DFT results

compound & symmetry & case & theory & result & experimental value \\
\hline
gamma-gallium selenide & - & +1% [1-100] uniaxial strain & DD-r²SCANH & theoretical energy band gap 2.1 eV & unstrained GaSe (R3m): band gap 2.1 eV (Photoluminescence) \\
trigonal HfO2 (hafnia) & P-3m1 & - & DFT (LDA) & atomic volume 13 Å^3/atom & HfO2 (P21/c): volume 11.53 Å³/atom (diffraction) \\